Simulation summary

Task: estimate the r2SCAN+rVV10 result for TlBi6NiGe4Te18 (space group P-3m1) (non-spin-polarized).
Answer: calculated band gap 0.00 eV

Task: estimate the DFT-HSE06 result for Gd10Lu3Sc3O24 (space group P-1).
Answer: calculated least direct gap 5.73 eV and calculated band gap with spin-orbit coupling 5.52 eV

Q: What does HSE06 with spin-orbit coupling give for Na2MgSbBr (space group P-3m1)?
A: The calculated band gap is 1.35 eV.

Q: What does DFT-r2SCAN give for BiCoO3 (space group R3c)?
A: The calculated band gap is 0.51 eV.
When BiCoO3 (tetragonal perovskite, P4mm) is measured, the band gap is 1.7 eV (powder, soft X-ray emission and absorption).

Q: What does r2SCAN+rVV10 give for Y3InS (space group Pnma) (remark: the magnetic order is undecided)?
A: The largest atomic moment is 0.10 μB, the magnetisation is 0.09 T and the size of the spin polarisation at Fermi level is 20 %.

Q: What does r2SCAN+U+rVV10 give for Cu2TaO4 (space group P-1)?
A: The largest atomic moment is 0.68 μB, the magnetisation is 0.00 T and the lead of parallel spins over the best other order is -7 meV per magnetic atom.

Task: estimate the DFT-r2SCAN result for TbCrSi (space group P4/nmm).
Answer: shear modulus 55 GPa and Young's modulus 136 GPa

Q: What does HSE06 (on a learned potential's structures, which DFT didn't relax again where its forces were small, with any size correction from that potential's own relaxations, and in HSE06's lattice) give for orthorhombic perovskite CaTiO3 (ion: O, by: vacancy, directions: 3) (remark: here with no correction for the supercell's size)?
A: The migration barrier for O by vacancies in all three directions, by HSE06 is 0.38 eV.

Q: What does DFT-HSE06 give for B4ON3F (space group Pnma)?
A: The calculated band gap is 6.13 eV.

Q: What does r2SCAN+U+rVV10 give for Mn23O42(AsO4)2 (space group R-3)?
A: The bulk modulus is 56 GPa.

Q: What does RPBE give for the (100) surface of Ba3SrGe2 (space group P21/m) (remark: on (100), N next to Ba, H to Ba and Ge)?
A: The barrier to splitting gaseous NH3 in RPBE is 0.33 eV, the barrier to splitting adsorbed NH3 in RPBE is 0.76 eV and the transition-state energy for splitting NH3 in RPBE is 0.33 eV.

Q: What does DFT-r2SCAN give for Al (space group P4132)?
A: The bulk modulus is 81 GPa.
Experimentally, Al (Fm-3m) has a bulk modulus of 70 GPa (approximate).

Q: What does DFT-r2SCAN give for AgCdIn2V3O12 (space group C2/c)?
A: The volume is 14.3 Å³/atom.

Q: What does DFT-r2SCAN give for Ni9AlSi2 (space group P-3m1)?
A: The largest atomic moment is 0.21 μB, the magnetisation is 0.13 T, the size of the spin polarisation at Fermi level is 75 % and the lead of parallel spins over the best other order is 7 meV per magnetic atom.

Q: What does RPBE give for the (100) surface of Ga5GeBiAs3 (space group Cm) (remark: relaxed again to a volume 8% larger than its try's)?
A: The adsorption energy of H by RPBE is -0.33 eV, the adsorption energy of OH by RPBE is -0.10 eV and the adsorption energy of H less that of OH by RPBE is -0.23 eV.

Q: What does DFT-r2SCAN give for CsGaPo2 (space group I4/mcm)?
A: The bulk modulus is 16 GPa.

Q: What does DFT-HSE06 give for Al4Ge3O12 (space group P21212) (carriers: electrons)?
A: The electron mass in HSE06, in the lightest direction is 0.38 mₑ, the electron mass in HSE06, in the heaviest direction is 0.43 mₑ, the assured density-of-states mass of the electrons in HSE06 is 0.40 mₑ, the complexity factor of the electrons in HSE06 is 1, the assured complexity factor of the electrons in HSE06 is 1 and the least vertical distance from the electrons' band to the next, near its edge, in HSE06 is 1.76 eV.

Task: estimate the DFT-r2SCAN result for CsV7O16 (space group P-4).
Answer: density 3.67 g/cm³, energy above competing phases 46 meV/atom, cohesive energy 5.83 eV/atom and states at Fermi level 0.20 per eV per atom

Task: estimate the DFT-r2SCAN result for Ag7CdIn4 (space group C2/m).
Answer: shear modulus 25 GPa and Young's modulus 67 GPa

Q: What does learned potential, on a structure that it relaxed and DFT didn't give for the (0001) surface of Pd2CuAg (space group R-3m)?
A: The adsorption energy of OOH by a learned potential, on a structure that it relaxed and DFT didn't is 4.42 eV.

Task: estimate the DFT-HSE06 result for ordered Ga0.5Al0.5As (space group P63mc).
Answer: formation energy -0.53 eV/atom

Q: What does DFT-r2SCAN give for the (112) surface of scheelite ThGeO4?
A: The surface energy is 1.20 J/m2.

Task: estimate the DFT-r2SCAN result for the (001) surface of DyAlO3 (space group Pnma).
Answer: surface energy 1.88 J/m2

Task: estimate the r2SCAN+rVV10 result for Mg8Ga11Sn8As27 (space group I-4m2).
Answer: formation energy -0.37 eV/atom